Within r2SCAN meta-GGA, pyrochlore La2Hf2O7 (Fd-3m) is found to have a total magnetic moment per atom of 0.00 μB per atom.

Within r2SCAN meta-GGA, Cs1 H8 Tc1 (P2/m, #10) is found to have a total magnetic moment per atom of 0.00 μB per atom.

Al2 Co2 Fe1 Ti1 (P3m1, #156) was studied in GGA-PBE, where its density equals 6.33 g/cm³, its E_hull (compound itself excluded from the hull) equals 19 meV/atom, its cohesive energy equals 5.08 eV atom⁻¹ and its DOS(EF) equals 0.13 per eV per atom.

Bi1 O6 Rb2 Ta1 (Fm-3m, #225) was studied in HSE06 hybrid DFT, where its calculated band gap Eg equals 1.76 eV.

beta-InSe was studied in rev-vdW-DF2, where its enthalpy of formation equals -0.48 eV atom⁻¹. As measured, InSe (R3m) has a formation enthalpy of -118 kJ/mol (at 298 K).

Al1 Cs2 F5 (P4/mmm, #123) was studied in GGA-PBE, where its density equals 3.68 g/cm³, its E_hull (compound itself excluded from the hull) equals -5 meV/atom and its cohesive energy equals 4.55 eV atom⁻¹.

Within r2SCAN meta-GGA, Cu1 Ge4 Ir1 (I4/mcm, #140) is found to have a cell volume per atom of 19.0 Å3/atom.

Within PBE0, Ba1 F6 Pb2 (P3, #143) is found to have a cell volume per atom of 16.7 Å3/atom.